DFT results

* calcium palladium copper phosphide (CaPdCuP₂) (space group I-4m2, No. 119): DFT (r2SCAN) cell volume per atom 16.0 Å3/atom
* Sn₃Pb₃Si₄Ge₂ (space group Cm, No. 8): DFT-PBEsol cell volume per atom 28.6 Å3/atom
* ZrPt₂S₂Se₄ (space group P3m1, No. 156): r2SCAN+D3(BJ) cell volume per atom 21.8 Å3/atom
* ordered Sn₀.₅Ge₀.₂₅Si₀.₂₅ (space group Pmm2, No. 25), under uniaxial strain of -2.25% in the [010] direction: DFT (r2SCAN) cell volume per atom 27.5 Å3/atom
* Nb-V-Ni compound NbV₃Ni₈ (space group Immm, No. 71), biaxial ε∥ = -0.5%, (001) plane: hybrid DFT (HSE06) cell volume per atom 11.5 Å3/atom
* GePtO₄ (space group Cmmm, No. 65): optB86b-vdW cell volume per atom 10.5 Å3/atom
* zinc cadmium sulfide (ZnCd₂S₃) (space group P-3m1, No. 164): MACE-MPA-0+D3(BJ) (machine-learned potential) cell volume per atom 18.6 Å3/atom
* Ti3S3Se2Te (space group R3), at 1.5 GPa: rVV10 cell volume per atom 21.3 Å3/atom
* Mg-Sn-Al compound Mg₆SnAl (space group P4/mmm, No. 123): DFT (r2SCAN) cell volume per atom 21.4 Å3/atom
* Al₆P₅As (space group P-4m2, No. 115), under uniaxial strain of +0.8% in the [001] direction: PET-MAD-S 1.6 (machine-learned potential) cell volume per atom 21.0 Å3/atom
* Ta-W compound TaW₂ (space group Cmme, No. 67): EAM (force field) cell volume per atom 16.5 Å3/atom
* Sc-Ti-Pd compound Sc₂TiPd₃ (space group Cmmm, No. 65): MACE-MPA-0 (machine-learned potential) cell volume per atom 17.6 Å3/atom
* Mn-Fe-Ni compound Mn₂FeNi (space group Pmm2, No. 25): hybrid DFT (HSE06) cell volume per atom 10.0 Å3/atom
* hafnium cobalt nickel silicide (HfCoNiSi₃) (space group R3m, No. 160), at 6 GPa: hybrid DFT (HSE06) cell volume per atom 13.9 Å3/atom
* Ca-Ni-Zn compound CaNi₃Zn₂ (space group P6/mmm, No. 191): DFT (LDA) cell volume per atom 13.7 Å3/atom
* barium calcium osmium oxide (BaCaOsO₆) (space group P3, No. 143): DFT-PBEsol cell volume per atom 12.9 Å3/atom
* Cd₄SSe₂Te (space group R3m, No. 160), biaxial ε∥ = -2%, (10-10) plane: MACE-MPA-0 (machine-learned potential) cell volume per atom 30.2 Å3/atom
* CrSi2-type TaGe₂, at 10 GPa: hybrid DFT (HSE06) cell volume per atom 15.1 Å3/atom; vs observed: TaGe2 (P6222) at ambient pressure: volume = 15.79 Å³/atom (diffraction)
* niobium titanium germanide (NbTiGe₂) (space group P2/m, No. 10): DFT-PBEsol cell volume per atom 16.0 Å3/atom
* vanadium carbide (V₄C₃) (space group C2/m, No. 12): PET-MAD-S 1.6 (machine-learned potential) cell volume per atom 9.8 Å3/atom
* Ca-Ni-Al compound CaNi₃Al₂ (space group P6/mmm, No. 191), at 8 GPa: DFT-PBEsol cell volume per atom 13.9 Å3/atom
* Hf₂SSe₂Te (space group P3m1, No. 156): HSE06+D3(BJ) cell volume per atom 24.5 Å3/atom
* HfSe2 (space group Fddd): PET-OMat-S (machine-learned potential) cell volume per atom 26.3 Å3/atom
* FeLa2TiO6 (space group P21/c): DFT (r2SCAN) cell volume per atom 12.4 Å3/atom
* Ca₃S₂Se (space group P-3m1, No. 164): PET-MAD-S 1.6 (machine-learned potential) cell volume per atom 24.2 Å3/atom
* BaRuN (space group P42/mmc): DFT (r2SCAN) cell volume per atom 20.9 Å3/atom
* Ca2HFCl2 (space group P-4m2): optPBE-vdW cell volume per atom 17.3 Å3/atom
* lead germanide (PbGe) (space group C2/m, No. 12), at 2 GPa: DFT (LDA) cell volume per atom 28.0 Å3/atom
* ScNi2Si2 (space group I4/mmm): SevenNet-0 (machine-learned potential) cell volume per atom 13.9 Å3/atom
* SrCaSF2 (space group I4mm), 1 + 1 superlattice: DFT (r2SCAN) cell volume per atom 18.0 Å3/atom
* B19 VPt (space group Pmma), +0.8% uniaxial strain along [010]: hybrid DFT (HSE06) cell volume per atom 13.9 Å3/atom; vs observed: unstrained VPt (P4/mmm): volume = 14.08 Å³/atom (diffraction)
* Cd4Se3Te (space group Pm): DFT (r2SCAN) cell volume per atom 30.4 Å3/atom